DFT results

Task: estimate the r2SCAN+D4 result for AgCuI$_{2}$ (P3m1, trigonal).
Answer: magnetization M 0.0 μB/atom

Q: What does PBEsol Born-Oppenheimer dynamics give for +0.8%-strained GaP with one Cd atom knocked off its site?
A: The displacement threshold is 6.81 eV.

Q: What does r2SCAN give for RbBeBO$_{3}$ (P$\bar{6}$, hexagonal)?
A: The atomic volume is 14 Å³ per atom.

Q: What does r2SCAN give for the (001) surface of RuIr (Pmma)?
A: The electron work function is 5.3 eV.

Task: estimate the r2SCAN result for strontium thiogallate (Cccm, orthorhombic).
Answer: atomic volume 24 Å³ per atom

Q: What does PBE give for VMo (P4/nmm, tetragonal)?
A: The magnetization M is 0.0 μB/atom.

Q: What does r2SCAN+rVV10 give for the (100) surface of CoRhO2(OH)2 (Pm) (no spin)?
A: The surface energy is 1.7 J/m².

Q: What does the study of a defect (r2SCAN, against HSE06's band edges) give for interstitial H in AgZn2InTe4 (I-42m)?
A: The defect formation energy for a midgap Fermi level, minimized over the allowed atomic chemical potentials is 1.81 eV and the E$_{f}$(H_i⁺, E$_{F}$ = E$_{VBM}$) is 1.08 eV.

Task: estimate the r2SCAN result for thorium oxysulfide (P4/nmm, tetragonal).
Answer: computed band gap E$_{g}$ 1.5 eV
In experiments on it, the optical gap is 2.22 eV (at an unstated temperature, by optical absorption, on a single crystal).

Task: estimate the optB86b-vdW result for Ca$_{2}$(O$_{2}$)Cl$_{2}$ (C2/m, monoclinic).
Answer: atomic volume 19 Å³ per atom

Q: What does B3LYP-D3(BJ) energies with OrbMol vibrations in transition-state theory and a hole-coating simulation give for SiMe3(NH2), 200 °C?
A: The common logarithm of the covered fraction of the less reactive surface is -8.69.

Task: estimate the r2SCAN result for Sc$_{3}$Si$_{2}$ (P4/mbm, tetragonal).
Answer: atomic volume 19 Å³ per atom